Simulation summary

formula	symmetry	system	theory	remark	E_form [eV atom⁻¹]	experiment
NbGaC2	#186	-	r2SCAN	doubtful: it includes the strain energy of another functional's geometry	0.20	-
GeS2	P42/nmc	-	PBE+D3(BJ)	-	-0.41	GeS2 (P21/c): formation enthalpy = -0.431 eV per atom (at 298 K, by fluorine bomb calorimetry)
TiZrS4	#65	-	MACE-MPA-0 (machine-learned potential)	-	-1.28	-
VOTe	Pmn21	-	PBEsol	-	-1.24	-
MoW	#166	-	LDA	-	0.40	-
Pb5S3Te2	#139	-	PBE	-	-0.45	-
TiHfSe2Te2	#156	-	rev-vdW-DF2	-	-1.09	-
SnHf2Sr3O9	#123	-	MACE-MPA-0 (machine-learned potential)	-	-3.13	-
CrF3	#167	spins ferromagnetic	rSCAN	doubtful: it includes the strain energy of another functional's geometry	-3.08	CrF3 (hexagonal, R-3c): formation enthalpy = -1159 kJ/mol, or -3.0031 eV/atom (298 K)
PdCeMg	#189	-	PBEsol	-	-0.47	-
Ni2PdPtSi4	#6	-	PBE	-	-0.51	-
PdNiFe2B4	#6	-	MACE-MPA-0 (machine-learned potential)	-	-0.16	-
Zn3ScC2	#191	-	r2SCAN+rVV10	-	0.62	-
3C-SiC	F-43m	-	PW91	doubtful: it includes the strain energy of another functional's geometry	-0.29	formation enthalpy = -62.7 kJ/mol (3C, 298 K)
TiZr4N5	#166	-	PBEsol	-	-1.94	-
Ba3Cu3SiGe2	R32	-	PBE	-	-0.34	-
InLi2Sb	#123	-	PBE+D3(BJ)	-	-0.37	-
Ge2V2Te5	P-3m1	-	MACE-MPA-0 (machine-learned potential)	doubtful: it includes the strain energy of another functional's geometry	-0.12	-
Ge2SbGaTe5	#156	-	rVV10	-	-0.12	-
GeSb	#194	-	LDA	-	0.13	-
SnHfO4	#65	-	SevenNet-0 (machine-learned potential)	-	-2.63	-
SnNbSr2O6	#87	-	MACE-MPA-0 (machine-learned potential)	-	-2.62	-
Al3RhTi2	#25	-	PBEsol	-	-0.55	-
ilmenite-type SnCdO3	-	-	revTPSS	doubtful: it includes the strain energy of another functional's geometry	-1.52	-
AlGa4N2Sb3	#160	-	PBEsol	-	0.19	-
BiInScLaO6	#6	-	LDA	doubtful: it includes the strain energy of another functional's geometry	-2.51	-
tetragonal BaTiO3	P4mm	-	PBE	doubtful: it includes the strain energy of another functional's geometry	-3.09	formation enthalpy = -1659.8 kJ/mol (298 K)
CGeSi14	#111	-	SCAN	doubtful: it includes the strain energy of another functional's geometry	0.08	-
Sn5Ge7	#5	-	revTPSS	-	0.07	-
Hg2SeTe	R-3m	-	PW91	doubtful: it includes the strain energy of another functional's geometry	-0.03	-
Ca3BN3	#123	-	MACE-MPA-0 (machine-learned potential)	-	-1.14	-
Mo2InAgO8	#82	-	LDA	doubtful: it includes the strain energy of another functional's geometry	-1.88	-